Computed values

compound & symmetry & system & functional & remark & result & experiment \\
\hline
LiMg6GaO8 & P4/mmm & neutral Ga-on-Mg antisite (site 3 of 3), 32-atom cell, from the pure elements & r²SCAN & doubtful: it includes the strain energy of another functional's geometry & defect formation enthalpy ΔH_f 4.49 eV & - \\
W3S5Te & - & neutral V_W center (next to 5 S and 1 Te) in a sheet, 27-atom cell & PBEsol & - & distance between the outermost atomic planes 3.609 angstrom; mean radial displacement of the defect's first coordination shell (positive outward) -0.055 angstrom; largest atomic shift in the host crystal 0.582 angstrom & - \\
Ge5SiAsP5 & Cm & 2D form, 1 layer & r²SCAN+D3(BJ) & - & cleaving energy 0.33 J/m^2 & - \\
Li4SSe & R-3m & (11-20) face, 4.2 Å film & PET-OMat-S (machine-learned potential) & - & surface energy per unit area 0.41 J/m^2 & - \\
Pb2HfZrS6 & Pmc2_1 & - & r²SCAN & doubtful: it includes the strain energy of another functional's geometry & ΔH_mix relative to PbZrS3 (Pnma) and PbHfS3 (Pnma) 0.394 meV/atom & - \\
Hf6ZrInN8 & Fm-3m & - & TPSS & doubtful: it includes the strain energy of another functional's geometry & ΔH_mix relative to Hf3ZrN4 (Pm-3m) and Hf3InN4 (Pm-3m) 26.75 meV/atom & - \\
wurtzite GaSb & P63mc & (11-20) surface, 6.5 Å film & PBE & - & calculated band-gap energy 0.54 eV & GaSb (P63mc): band gap 0.84 eV (nanostructure, monochromated valence EELS onset) \\
In3PAs2 & Imm2 & (010) face, 19.2 Å film & HSE06 & - & calculated direct band gap 1.265 eV & bulk In3PAs2 (alloy, F-43m): band gap 0.7 eV (0 K, transmission edge and photoluminescence) \\